Simulation summary

1. ordered PtS0.5Se1.5 [P3m1], uniaxial strain ε = +1.2% along [11-20]: PBE+D3(BJ) cell length a 3.725 Å, length of lattice vector c 9.488 Å, crystallographic density D_x 9.524 g cm⁻³, mean distance to the closest neighbouring atom 2.486 Å, d_min(Pt–first shell) 2.439 Å, maximum first-shell bond length around platinum 2.521 Å
2. zinc silicon nitride [P3m1], uniaxial strain ε = -0.5% along [0001]: GGA-PBEsol cell length a 3.047 Å, length of lattice vector c 5.184 Å, crystallographic density D_x 4.840 g cm⁻³, mean distance to the closest neighbouring atom 1.779 Å, d_min(Si–first shell) 1.653 Å, maximum first-shell bond length around silicon 1.653 Å
3. tetragonal strontium carbide, uniaxial strain ε = +1% along [001]: GGA-PBE cell length a 4.112 Å, length of lattice vector c 6.874 Å, crystallographic density D_x 3.190 g cm⁻³, mean distance to the closest neighbouring atom 1.777 Å, d_min(C–first shell) 1.263 Å, maximum first-shell bond length around carbon 1.263 Å; vs measured: unstrained SrC2 (CaC2 type, I4/mmm): a = 4.12, c = 6.72 Å; unstrained SrC2 (I4/mmm): density 3.26 g/cm³ (X-ray density)
4. ZrCo3B4 [P63/m]: GGA-PBE cell length a 7.264 Å, length of lattice vector c 3.229 Å
5. ordered W0.75Mo0.25Te2 [Pm]: PBE+D3(BJ) cell length a 6.275 Å, lattice parameter b 3.480 Å, length of lattice vector c 13.40 Å, crystallographic density D_x 9.465 g cm⁻³, mean distance to the closest neighbouring atom 2.736 Å, cell angle beta (conventional cell) 90.22 degrees
6. ordered Ta0.5Nb0.5VO5 [Pm]: GGA-PBE cell length a 5.504 Å, lattice parameter b 3.452 Å, length of lattice vector c 11.87 Å, crystallographic density D_x 3.944 g cm⁻³, mean distance to the closest neighbouring atom 1.788 Å, cell angle beta (conventional cell) 90.05 degrees
7. orthorhombic tridymite (SiO2) [C2221], +1% biaxial strain in the (001) plane: GGA-PBE cell length a 5.085 Å, lattice parameter b 8.991 Å, length of lattice vector c 8.408 Å, crystallographic density D_x 2.076 g cm⁻³, mean distance to the closest neighbouring atom 1.631 Å, d_min(O–first shell) 1.625 Å; vs measured: SiO2 (C2221): a = 5.034, b = 8.755, c = 8.212 Å (diffraction, on the paper's own axes); unstrained SiO2 (α-tridymite, C2221): density 2.26 g/cm³ (natural mineral)
8. ordered W0.5Mo0.5Ru3 [P-6m2], biaxial ε_∥ = -1.5%, (11-20) plane: GGA-PBE cell length a 5.453 Å, length of lattice vector c 4.295 Å, crystallographic density D_x 13.13 g cm⁻³, mean distance to the closest neighbouring atom 2.667 Å, d_min(Mo–first shell) 2.664 Å, maximum first-shell bond length around molybdenum 2.782 Å
9. WMo3Se4Te4 [Pm], +0.75% biaxial strain in the (001) plane: rev-vdW-DF2 cell length a 5.961 Å, lattice parameter b 3.445 Å, length of lattice vector c 13.58 Å, crystallographic density D_x 7.726 g cm⁻³, mean distance to the closest neighbouring atom 2.610 Å, d_min(W–first shell) 2.551 Å
10. GaIn2BN4 [Cm], under 4 GPa: GGA-PBE cell length a 11.87 Å, lattice parameter b 3.264 Å, length of lattice vector c 5.522 Å, crystallographic density D_x 6.330 g cm⁻³, mean distance to the closest neighbouring atom 1.798 Å, d_min(N–first shell) 1.501 Å
11. Sn2AsBr [Pmn21], biaxial ε_∥ = -2%, (010) plane: rev-vdW-DF2 cell length a 4.097 Å, lattice parameter b 11.66 Å, length of lattice vector c 4.772 Å, crystallographic density D_x 5.712 g cm⁻³, mean distance to the closest neighbouring atom 2.777 Å, d_min(Br–first shell) 2.916 Å
12. ordered W0.25Mo0.75S2 [P-6m2], biaxial ε_∥ = -1%, (0001) plane: PBE+D3(BJ) cell length a 3.118 Å, length of lattice vector c 24.25 Å, crystallographic density D_x 5.922 g cm⁻³, mean distance to the closest neighbouring atom 2.394 Å, d_min(S–first shell) 2.392 Å, maximum first-shell bond length around sulfur 2.400 Å
13. TaV2MoO6 [R3], uniaxial strain ε = +0.5% along [0001]: GGA-PBE cell length a 4.885 Å, length of lattice vector c 15.42 Å, crystallographic density D_x 7.422 g cm⁻³, mean distance to the closest neighbouring atom 2.006 Å, d_min(Ta–first shell) 2.071 Å, maximum first-shell bond length around tantalum 2.149 Å
14. Al3As2Sb [Imm2], uniaxial strain ε = +2% along [010]: GGA-PBEsol cell length a 4.132 Å, lattice parameter b 12.64 Å, length of lattice vector c 5.775 Å, crystallographic density D_x 3.882 g cm⁻³, mean distance to the closest neighbouring atom 2.503 Å, d_min(As–first shell) 2.476 Å
15. Ga2PAs [P3m1]: GGA-PBEsol cell length a 3.909 Å, length of lattice vector c 6.447 Å, crystallographic density D_x 4.776 g cm⁻³, mean distance to the closest neighbouring atom 2.382 Å, d_min(As–first shell) 2.418 Å, maximum first-shell bond length around arsenic 2.455 Å
16. LiLaZn4Ge4 [P4mm], uniaxial strain ε = +1.5% along [110]: GGA-PBEsol cell length a 4.243 Å, length of lattice vector c 10.48 Å, crystallographic density D_x 6.142 g cm⁻³, mean distance to the closest neighbouring atom 2.600 Å, d_min(Ge–first shell) 2.381 Å, maximum first-shell bond length around germanium 2.604 Å